First-principles data

Ca5YPbCBiO in Pmmm by revTPSS -> volume 24 Å³/atom
Fe5B6 in Cmmm by DFT-r2SCAN -> volume 8 Å³/atom
Hf2WOs in Fm-3m by DFT-r2SCAN -> volume 18 Å³/atom
TeO2 in Fm-3m by DFT-HSE06 -> volume 12 Å³/atom; vs lab value: TeO2 (P41212): volume = 14.70 Å³/atom (diffraction)
Cs3NiO3 in P21/c by r2SCAN+U -> volume 24 Å³/atom
CsPbSb in P3m1 by r2SCAN+rVV10 -> volume 42 Å³/atom
KZnInSbAs in Pnma by HSE06+D3 -> volume 27 Å³/atom
SrAg2SiTe4 in I-42m by r2SCAN+rVV10 -> volume 30 Å³/atom
Zr3InN in Pm-3m by DFT-PBEsol -> volume 18 Å³/atom
Zn2BiSb3 in P41 by DFT-r2SCAN -> volume 32 Å³/atom
NH4PbF3 in R3c by optB86b-vdW -> volume 12 Å³/atom
UWO6 in R-3 by r2SCAN+U -> volume 15 Å³/atom